First-principles data

When hcp Tc (P63/mmc) (+2.4% uniaxial strain along [1-100]) is calculated with WC+SOC, the density of states N(E) averaged over approximately E_F ± 0.2 eV is 1.017 states/eV per atom and the average band velocity magnitude at E_F is 4.895 10⁵ m/s.
When Lu2CuGa8 (P4/mmm) is calculated with r2SCAN, the density of states N(E) averaged over approximately E_F ± 0.4 eV is 0.340 states/eV per atom, the Voigt–Reuss–Hill shear modulus is 38.80 GPa, the aggregate Young's modulus Y (VRH) is 100.3 GPa, the C11 is 133.3 GPa, the C12 is 49.75 GPa and the C13 is 54.14 GPa.
We ran rev-vdW-DF2 on PbGeCl2I2 (No. 166) and found that its atomic volume is 33.3 Å3/atom.
We ran PET-OMat-S (machine-learned potential) on TiW3 (No. 12) (-2% axial strain in the [010] direction) and found that its ΔE vs. the undeformed cell is 4.427 meV per atom and its axial stress under uniaxial loading (tensile positive) is -4.419 GPa.
When 2H-tantalum disulphide (No. 194) (at 6 GPa) is calculated with PBE+SOC, the density of states N(E) averaged over approximately E_F ± 0.2 eV is 0.725 states/eV per atom.
When K2SeBr6 (Fm-3m) (-2% uniaxial strain along [110]) is calculated with MACE-MPA-0+D3(BJ) (machine-learned potential), the atomic volume is 31.9 Å3/atom. Experiment gives unstrained K2SeBr6 (Fm-3m) a volume of 30.91 Å³/atom (diffraction).
We ran PBE+D3(BJ) on CsSnClI2 (No. 123) (at 4 GPa) and found that its computed E_gap is 0.00 eV.
We ran r2SCAN on Sr2TiNbO6 (No. 123) (cell parameters taken from Sr2ZrNbO6) and found that its density of states N(E) averaged over approximately E_F ± 0.2 eV is 0.231 states/eV per atom.